compound & space group & system & method & remark & result & experiment \\
\hline
O'3-NiNaO$_2$ & C2/m & (100) face, slab thickness = 7.5 Å & vdW-DF-cx & doubtful: it includes the strain energy of another functional's geometry & surface energy 1.3 J/m² & - \\
Al$_9$NiFeBa & P$\bar{6}$m2 & - & PBEsol & - & average volume per atom 18 Å³/atom & - \\
SnSi5 & I-4m2 & - & PET-MAD-S 1.6 (machine-learned potential) & - & G$_H$ 45.49 GPa; modulus of elasticity (Hill average) 114.0 GPa; C$_{11}$ 142.0 GPa; C$_{12}$ 33.44 GPa; C$_{13}$ 54.56 GPa; C$_{33}$ 123.4 GPa & - \\
NbSiC2 & P63mc & neutral Si vacancy, 32-atom cell & PBEsol & - & average DOS within approximately ±0.4 eV of the Fermi level 0.378 states/eV per atom & - \\
zinc-blende MgSe & F$\bar{4}$3m & - & LAK & - & computed widest band gap in the vicinity of the Fermi level 3.710 eV; computed HOMO-LUMO gap 3.710 eV & band gap = 4.05 eV (zinc blende, 300 K) \\
ordered W$_{0.5}$Mo$_{0.5}$SeTe & P3m1 & neutral molybdenum-on-tungsten antisite defect (Mo$_{W}$), referenced to the elemental phases, 24 atoms per supercell, biaxial ε$_∥$ = +2.25% in (0001) & rev-vdW-DF2 & - & defect formation enthalpy ΔH$_f$ -0.5 eV & - \\
rock-salt SrTe & Fm$\bar{3}$m & (110) face, slab thickness = 14.0 Å & PBEsol & - & ionization potential (IP) 4.2 eV & - \\
Bi$_2$Te$_3$ & R$\bar{3}$m & freestanding sheet, 1-layer-thick film & PBE+D3 & - & computed band gap 1.0 eV & Bi2Te3 (rhombohedral tetradymite, R-3m): band gap = 0.14 eV (film, 10 layers, 300 K, ARPES) \\
TiRuSi & Pnma & (001) surface, 14.5 Å film & PBE & - & surface energy 2.4 J/m² & - \\
Sc$_3$Y$_2$N$_5$ & Immm & (010) face, slab thickness = 9.3 Å & PBEsol & - & surface energy 1.2 J/m² & - \\
ZrHf$_2$S$_6$ & R$\bar{3}$ & freestanding sheet, layer count 2 & LDA & - & directional harmonic mean hole mass ⟨1/m$_h$*⟩⁻¹ 0.234 m0 & - \\
BiSbTe$_3$ & R3m & freestanding sheet, 1-layer-thick film & r2SCAN+rVV10 & doubtful & ionization potential (IP) 5.3 eV & - \\
Ti$_2$N$_2$ClBr & R3m, No. 160 & - & LDA & - & average volume per atom 15 Å³/atom & - \\
Ti6Ir7Al16 & Fm-3m & Nb substituting for Ti, 1 in 6 & PBE & - & substitutional energy 0.0 eV & - \\
Al$_9$Nb$_2$Ti & C2/m & - & PET-OMat-S (machine-learned potential) & - & compression modulus 119 GPa & - \\
Ag$_2$GeS$_3$ & Cmc2$_1$ & (100) face, slab thickness = 11.7 Å & PBEsol & - & surface energy 0.2 J/m² & - \\